DFT results

According to rVV10, Li2RuBr6 [No. 148] (remark: without LO-TO splitting) has a highest phonon wavenumber at q = 0 (without LO–TO splitting) of 268 cm^-1.

At the HSE06 level, Ca2Co2BSi [Immm] (-1% biaxial strain in the (100) plane) (remark: without LO-TO splitting) shows a highest phonon wavenumber at q = 0 (without LO–TO splitting) of 839 cm^-1.

At the PET-MAD-S 1.6 (machine-learned potential) level, Sc2AlN3 [No. 139] (+2.25% axial strain in the [001] direction) (remark: without LO-TO splitting) shows a highest phonon wavenumber at q = 0 (without LO–TO splitting) of 696 cm^-1.

According to PET-OMat-S (machine-learned potential), InMnGaF6 [No. 149] (remark: without LO-TO splitting) has a highest phonon wavenumber at q = 0 (without LO–TO splitting) of 469 cm^-1.

At the r2SCAN level, NaYSeTe [No. 24] (biaxial ε_∥ = -1.6%, (001) plane) (remark: without LO-TO splitting) shows a highest phonon wavenumber at q = 0 (without LO–TO splitting) of 226 cm^-1.

At the r2SCAN level, HfO2 [Pca21] (at 10 GPa) (remark: without LO-TO splitting) shows a highest phonon wavenumber at q = 0 (without LO–TO splitting) of 784 cm^-1. When HfO2 (P21/c) at ambient pressure is measured, the highest zone-centre phonon is 773 cm⁻¹ (Raman scattering).

At the PBEsol level, YAlN2 [No. 12] (remark: without LO-TO splitting) shows a highest phonon wavenumber at q = 0 (without LO–TO splitting) of 792 cm^-1.

According to HSE06, calcium ferrite-type SrIn2O4 (remark: without LO-TO splitting) has a highest phonon wavenumber at q = 0 (without LO–TO splitting) of 613 cm^-1.

According to BLYP, Pb2Sn2CdTe5 [P3m1] (remark: without LO-TO splitting) has a highest phonon wavenumber at q = 0 (without LO–TO splitting) of 149 cm^-1.

According to HSE06, Pb3GeO [Imma] (remark: without LO-TO splitting) has a highest phonon wavenumber at q = 0 (without LO–TO splitting) of 293 cm^-1.

According to PBEsol, LiSnGaF6 [No. 149] (remark: without LO-TO splitting) has a highest phonon wavenumber at q = 0 (without LO–TO splitting) of 512 cm^-1.

At the r²SCAN+D3(BJ) level, GeH3Cl [Cmc21] (at 4 GPa) (remark: without LO-TO splitting) shows a highest phonon wavenumber at q = 0 (without LO–TO splitting) of 2296 cm^-1.

According to PBEsol, LiGaSbH [No. 156] (remark: without LO-TO splitting) has a highest phonon wavenumber at q = 0 (without LO–TO splitting) of 1578 cm^-1.

According to PBEsol, Hf3TaCN3 [No. 123] (remark: without LO-TO splitting) has a highest phonon wavenumber at q = 0 (without LO–TO splitting) of 665 cm^-1.

According to PBEsol, La2Au [No. 166] (remark: without LO-TO splitting) has a highest phonon wavenumber at q = 0 (without LO–TO splitting) of 109 cm^-1.

At the HSE06 level, Sr2SnO4 [No. 64] (-3% biaxial strain parallel to (100), zero out-of-plane strain) (remark: without LO-TO splitting) shows a highest phonon wavenumber at q = 0 (without LO–TO splitting) of 832 cm^-1.